Calculated properties

| formula | space group | system | method | remark | result | experiment |
|---|---|---|---|---|---|---|
| RbGeSbI6 | P312 | - | vdW-DF2 | doubtful: it relaxed to a cell whose proportions differ from the given one's by over 8% | theoretical direct gap Eg,dir 2.118 eV | - |
| rhombohedral RbSrCaO6I | #146 | - | PBEsol0 | - | theoretical direct gap Eg,dir 5.837 eV | - |
| orthorhombic KAuO2 | #63 | +0.75% (001) biaxial strain | DSH | - | theoretical direct gap Eg,dir 5.805 eV | - |
| LiMgAgTe2 | I-4m2 | - | r²SCAN0 | - | theoretical direct gap Eg,dir 2.698 eV | - |
| GaAl3N4 | P-43m | +0.75% biaxial strain in the (001) plane | GW (G₀W₀@r²SCAN) | - | theoretical direct gap Eg,dir 4.928 eV | Al0.75Ga0.25N (alloy, wurtzite, P63mc): band gap = 5.25 eV (film, 300 K, deep-UV photoluminescence) |
| rhombohedral ordered Ga0.2Al0.8P0.8As0.2 | #160 | lattice fixed to that of GaAl4P4Sb | HSE | - | theoretical direct gap Eg,dir 2.437 eV | - |
| orthorhombic ordered In0.75Al0.25P0.75As0.25 | #38 | (010) biaxial strain, ε∥ = +2.4%, ε⊥ = 0 | PBEsol+D3(BJ) | - | theoretical direct gap Eg,dir 0.414 eV | - |
| Pb3SnSTe3 | R3m | +2% uniaxial strain along [0001], other dimensions held | r²SCAN | - | theoretical direct gap Eg,dir 0.905 eV | - |
| rhombohedral Ba3Zn3SbAs2H3 | #146 | - | HSE | - | theoretical direct gap Eg,dir 1.964 eV | - |
| RbK3Na2As2 | P3m1 | -3% uniaxial strain along [11-20], other dimensions held | DFT-LDA | doubtful: the gap is so narrow that the bands may be crossed or inverted | theoretical direct gap Eg,dir 0.057 eV | - |
| rhombohedral ordered In0.375Ga0.625P0.25As0.75 | #160 | at 3 GPa | GGA-PBEsol | doubtful: the gap is so narrow that the bands may be crossed or inverted | theoretical direct gap Eg,dir 0.033 eV | - |
| rhombohedral CsRbSrSe2O8 | #160 | - | HSE | - | theoretical direct gap Eg,dir 6.079 eV | - |
| rhombohedral Li2TeI6 | #148 | - | LDA+U | - | theoretical direct gap Eg,dir 2.068 eV | - |
| rhombohedral NaLaSn2O6 | #146 | - | HSE12s | doubtful | theoretical direct gap Eg,dir 4.633 eV; orientationally averaged effective hole mass (harmonic average) 1.564 m₀ | - |
| cubic LiYRhSb | #216 | - | DFT-LDA | - | theoretical direct gap Eg,dir 1.228 eV | - |
| rhombohedral AgTaCl6 | #148 | at 1.5 GPa | HSE | - | theoretical direct gap Eg,dir 3.178 eV | - |
| trigonal GaAl2As3 | #156 | - | HSE | - | theoretical direct gap Eg,dir 2.034 eV | - |
| rhombohedral NaBiHf2O6 | #146 | - | HSE | - | theoretical direct gap Eg,dir 4.626 eV | - |
| rhombohedral GaAlO3 | #148 | - | DD-RSH-CAM | - | theoretical direct gap Eg,dir 7.969 eV | GaAlO3 (alloy, R-3c): band gap = 6.45 eV (film, XPS energy-loss onset) |
| YSc2InN4 | I4/mmm | +2% uniaxial strain along [110], other dimensions held | DD-RSH-CAM | - | theoretical direct gap Eg,dir 1.814 eV | - |
| LaBiO2Br2 | P4mm | on the lattice of LaBiO2Cl2 | HSE | - | theoretical direct gap Eg,dir 3.425 eV | - |
| rhombohedral Sr2BiSbO6 | #148 | - | SCAN+rVV10 | - | theoretical direct gap Eg,dir 3.300 eV | - |
| cubic Ca6TiO8 | #225 | - | DFT-LDA | - | theoretical direct gap Eg,dir 3.456 eV | - |
| BaSr3Mg2As4 | Cm | - | evGW@r²SCAN | - | theoretical direct gap Eg,dir 1.796 eV | - |
| Sc2GaN3 | I4/mmm | +1% biaxial strain in the (001) plane | ωB97X | - | theoretical direct gap Eg,dir 6.401 eV | - |
| tetragonal ordered Ba0.25Sr0.75HfO3 | #123 | lattice fixed to that of BaSr3Ti4O12 | GW (G₀W₀@r²SCAN) | - | theoretical direct gap Eg,dir 5.794 eV | - |
| tetragonal K2TeBr4I2 | #87 | - | DD-r²SCANH | - | theoretical direct gap Eg,dir 3.629 eV | - |
| rhombohedral NaVCl6 | #148 | - | DFT-LDA | doubtful: it relaxed to a cell whose proportions differ from the given one's by over 8% | theoretical direct gap Eg,dir 0.800 eV | - |
| In3P2As | P3m1 | - | HSE12 | - | theoretical direct gap Eg,dir 1.280 eV | - |
| trigonal ordered GaP0.5As0.5 | #156 | -0.5% (0001) biaxial strain | EV93 | - | theoretical direct gap Eg,dir 1.383 eV | GaP0.5As0.5 (alloy, F-43m): smallest direct gap = 2.04 eV (polycrystal, 1e+17 carriers per cm³, 300 K, electroreflectance) |
| orthorhombic SiS2 | - | - | rev-vdW-DF2 | - | theoretical direct gap Eg,dir 2.855 eV | - |
| orthorhombic InGaTe3 | #36 | [100] axis strained uniaxially by +3% | HSE06+D3(BJ) | - | theoretical direct gap Eg,dir 1.028 eV; E_strain 4.924 meV atom⁻¹; uniaxial stress (+ tensile, − compressive) 1.680 GPa | - |